Within r²SCAN+rVV10, SnSO (space group P2₁2₁2) (on the lattice of PbSO) (remark: without LO-TO splitting) is found to have a top optical phonon of 561 cm-1.

Within r²SCAN, AgInSnTe₄ (space group I-4) (remark: without LO-TO splitting) is found to have a top optical phonon of 186 cm-1.

VCr₃ (space group Immm) was studied in HSE12s (remark: without LO-TO splitting), where its top optical phonon equals 366 cm-1.

Within GGA-PBEsol, Y₄InZn (space group P4/mmm) (remark: without LO-TO splitting) is found to have a top optical phonon of 150 cm-1.

Ti₂MoZn₃ (space group P4/mmm) was studied in GGA-PBEsol (remark: without LO-TO splitting), where its top optical phonon equals 263 cm-1.

Within r²SCAN, Ti₃NiPd₂Ge₃ (space group Amm2) (+4.5% uniaxial strain along [100]) (remark: without LO-TO splitting) is found to have a top optical phonon of 276 cm-1.

CaZn₂In (space group P4/mmm) (on the lattice of CaAu2In) was studied in PET-OMAD-S (machine-learned potential) (remark: without LO-TO splitting), where its top optical phonon equals 207 cm-1.

Mg4Pt3AuGa2 (space group C2) was studied in PET-OMAD-S (machine-learned potential) (remark: without LO-TO splitting), where its top optical phonon equals 291 cm-1.

Experimentally, HfSiO4 (I41/amd) has a highest zone-centre phonon of 1022 cm⁻¹ (powder, Raman spectroscopy). HfSiO₄ (space group P6₃mc) was studied in r²SCAN (remark: without LO-TO splitting), where its top optical phonon equals 1145 cm-1.

N₃Cl (space group Cmc2₁) (at 8 GPa) was studied in r²SCAN+D3(BJ) (remark: without LO-TO splitting), where its top optical phonon equals 2214 cm-1.

Within HSE12s, L10 VPt (+4.5% biaxial strain in the (100) plane) (remark: without LO-TO splitting) is found to have a top optical phonon of 189 cm-1.

Within GGA-PBEsol, LaLi₄Ag₂ (space group I4/mmm) (remark: without LO-TO splitting) is found to have a top optical phonon of 401 cm-1.

Zr2PdNi3Al2 (space group P3m1) was studied in MACE-MPA-0 (machine-learned potential) (remark: without LO-TO splitting), where its top optical phonon equals 326 cm-1.

Ca₃W₂N₆ (space group I4/mmm) was studied in PET-OMat-S (machine-learned potential) (remark: without LO-TO splitting), where its top optical phonon equals 901 cm-1.

VGa (space group Cmcm) was studied in MACE-MPA-0 (machine-learned potential) (remark: without LO-TO splitting), where its top optical phonon equals 231 cm-1.

Ti₃RhNi₂ (space group P4/mmm) was studied in HSE12s (remark: doubtful: the k-mesh, or the interpolation on it, may be too coarse; without LO-TO splitting), where its top optical phonon equals 307 cm-1.